DFT results

HSE06 predicts that Nb₆PtTi [Pm3̄, no. 200] has a density of states within about 0.2 eV of the Fermi level of 0.893 states/eV per atom.
SCAN+rVV10 gives MoS₆V₂ [R3̄, no. 148] (+2.4% uniaxial strain along [11-20]) a density of states within about 0.2 eV of the Fermi level of 0.598 states/eV per atom, an energy relative to the unstrained cell of 4.536 meV/atom and a uniaxial stress, positive in tension of 3.614 GPa.
vdW-DF2 predicts that MnRuRhGe [F-43m] has a density of states within about 0.2 eV of the Fermi level of 0.681 states/eV per atom, a mean Fermi velocity of 2.085 10⁵ m/s, a spin polarisation near the Fermi level of 92.12 % and a largest spin moment on one atom of 3.376 μB.
HSE06 predicts that Sc2SiSe [R-3m] has a density of states within about 0.2 eV of the Fermi level of 0.144 states/eV per atom.
r2SCAN predicts that delafossite CoO₂Pd has a density of states within about 0.2 eV of the Fermi level of 0.122 states/eV per atom, a Drude plasma energy (mean over directions) of 3.776 eV, a Drude plasma energy (in the basal plane) of 4.621 eV, a resistivity times mean free path, ρλ (mean over directions) of 23.22 10⁻¹⁶ Ω m² and a resistivity times mean free path, ρλ (in the basal plane) of 15.51 10⁻¹⁶ Ω m². As measured, it has a plasma energy of 4.13 eV (in the basal plane, at 295 K, from the optical conductivity, on a single crystal) and a plasma energy of 4.13 eV (in the basal plane, Drude-Lorentz fit to infrared conductivity).
PBEsol predicts that AgAu₃ [Pmm2, no. 25] has a density of states within about 0.2 eV of the Fermi level of 0.316 states/eV per atom, a mean Fermi velocity of 11.01 10⁵ m/s, a Drude plasma energy (mean over directions) of 8.233 eV and a resistivity times mean free path, ρλ (mean over directions) of 9.049 10⁻¹⁶ Ω m².
TM predicts that B2 PdCu [Pm-3m] has a density of states within about 0.2 eV of the Fermi level of 0.961 states/eV per atom and a mean Fermi velocity of 3.131 10⁵ m/s.
PBEsol gives ordered Ba₀.₅Sr₀.₅NbO₃ [Fm3̄m, no. 225] (at 10 GPa) a density of states within about 0.2 eV of the Fermi level of 0.221 states/eV per atom.
PBEsol+SOC predicts that CuMnZn₆ [P4/mmm, no. 123] (+2% biaxial strain in the (001) plane) has a density of states within about 0.2 eV of the Fermi level of 0.301 states/eV per atom, a largest spin moment on one atom of 3.124 μB and a largest orbital moment on one atom, in size of 0.012 μB.
HSE06 predicts that cubic perovskite BaNbO3 [Pm-3m] has a density of states within about 0.2 eV of the Fermi level of 0.210 states/eV per atom.
r²SCAN+rVV10+SOC gives ordered Hf₀.₅Zr₀.₅Ta₂ [F4̄3m, no. 216] a density of states within about 0.2 eV of the Fermi level of 1.984 states/eV per atom.
OFR2 gives Ba₂Ga [I4/mcm, no. 140] a density of states within about 0.2 eV of the Fermi level of 0.968 states/eV per atom.
r²SCAN+SOC gives BaPt2Zn2 [I4/mmm] a density of states within about 0.2 eV of the Fermi level of 0.375 states/eV per atom.
HSE06 predicts that MnPd₂Pt [P4/mmm, no. 123] has a density of states within about 0.2 eV of the Fermi level of 0.464 states/eV per atom, a spin polarisation near the Fermi level of -47.81 %, a shear modulus (Hill average) of 67.02 GPa, a Young's modulus (Hill average) of 177.6 GPa, an elastic constant C11 of 221.7 GPa and an elastic constant C12 of 132.7 GPa.
HSEsol gives Ag₂Al₃PdZr₃ [P6̄2m, no. 189] a density of states within about 0.2 eV of the Fermi level of 0.330 states/eV per atom.
MS1 predicts that GeNi₇ [Fm3̄m, no. 225] (+3.6% biaxial strain in the (001) plane, other dimensions held) has a density of states within about 0.2 eV of the Fermi level of 0.856 states/eV per atom, a spin polarisation near the Fermi level of -61.08 % and a largest spin moment on one atom of 0.978 μB.
MS-B86bl predicts that Cu₂LaY [Fm3̄m, no. 225] has a density of states within about 0.2 eV of the Fermi level of 0.713 states/eV per atom.
WC gives AgCoInPd [Pmmm, no. 47] (on the lattice of PtPdAgIn) a density of states within about 0.2 eV of the Fermi level of 0.979 states/eV per atom, a mean Fermi velocity of 1.869 10⁵ m/s, a spin polarisation near the Fermi level of -67.21 % and a largest spin moment on one atom of 1.434 μB.
TM gives GaTaY [P4/nmm, no. 129] (on the lattice of ScTaGa) a density of states within about 0.2 eV of the Fermi level of 0.820 states/eV per atom.
vdW-DF gives In₂Ir₂La [I4/mmm, no. 139] a density of states within about 0.2 eV of the Fermi level of 0.548 states/eV per atom.
LDA gives CoFeSiTi [F4̄3m, no. 216] (+1.5% biaxial strain in the (001) plane) a density of states within about 0.2 eV of the Fermi level of 0.696 states/eV per atom and a mean Fermi velocity of 1.825 10⁵ m/s.
HSE12s predicts that SbO2At [Cmcm] (+2% biaxial strain in the (001) plane) has a density of states within about 0.2 eV of the Fermi level of 0.295 states/eV per atom.
PBEsol gives ordered Hf₀.₅Zr₀.₅TaGe [I4mm, no. 107] (-1% uniaxial strain along [110]) a density of states within about 0.2 eV of the Fermi level of 0.455 states/eV per atom, an energy relative to the unstrained cell of 1.867 meV/atom and a uniaxial stress, positive in tension of -3.490 GPa.
optB86b-vdW gives AuGeSb [P3m1, no. 156] a density of states within about 0.2 eV of the Fermi level of 0.460 states/eV per atom and a mean Fermi velocity of 11.24 10⁵ m/s.